Calculated properties

formula; symmetry; system; functional; remark; result; experiment
AgIn; P4/mmm, No. 123; -; DFT (PBEsol); -; cell volume per atom 19 A^3/atom; -
TiSi2-type RuAl2; -; +2% [100] uniaxial strain, lateral dimensions fixed; r2SCAN meta-GGA; -; lowest zone-center optical phonon frequency (negative if imaginary) 121.2 cm-1; -
HfTaMoC3; C2/c; -2% uniaxial strain along [010]; DFT (PBE); -; "average DOS within approximately ±0.4 eV of the Fermi level 0.390 states/eV per atom; strain energy per atom 6.698 meV/atom; stress along the uniaxial loading direction (positive for tension) -9.621 GPa"; -
PbZrO3; Pnma; -; LDA (VWN); doubtful: it includes the strain energy of another functional's geometry; total energy with respect to the Amm2 structure -7.94 meV/atom; -
Hf5Co4Ni; P4/mmm; +3% biaxial strain in the (001) plane; DFT (PBEsol); -; lattice strain Δd/d0 of the (001) planes -2.967 %; -
W3S4Se2; -; sheet, -3% uniaxial strain along a shortest lattice vector; DFT (PBEsol); -; "strain energy per atom 12.89 meV/atom; uniaxial stress as force per unit width (positive for tension) -4.815 N/m"; -
HfZr2GeO8; Cm, No. 8; -; rSCAN; doubtful: it includes the strain energy of another functional's geometry; enthalpy of formation -3.3 eV/atom; -
L12 MnNi3; -; ε_biax = -0.75% in the (001) plane; DFT-LDA; -; "average DOS within approximately ±0.2 eV of the Fermi level 1.040 states/eV per atom; Fermi-surface average of vF 2.603 10⁵ m/s; spin polarization P close to the Fermi level -2.50 %; maximum atom-resolved spin moment 3.406 Bohr magnetons"; unstrained MnNi3 (Pm-3m): ordered moment = 3.2 μB (for Mn, ordered alloy)
SrMnO3; C222_1, No. 20; -; DFT (PBEsol); not the ground state; maximum atom-resolved spin moment 2.652 Bohr magnetons; ordered moment = 2.27 μB (4-layer polytype, for Mn, neutron powder diffraction)
Cd5HgSe2Te4; P3m1, No. 156; -; PET-MAD-S 1.6 (machine-learned potential); -; cell volume per atom 33 A^3/atom; -
HfNiSi; Pnma; -; DFT (PBE); -; "lattice parameter along the a axis 6.420 Å; cell length b 3.788 Å; lattice constant c 7.227 Å"; -
Ge2Ga2Te5; P-3m1, No. 164; ε_biax = -2.4% in the (0001) plane; rev-vdW-DF2; doubtful; "average DOS within approximately ±0.2 eV of the Fermi level 0.428 states/eV per atom; strain energy per atom 8.182 meV/atom"; -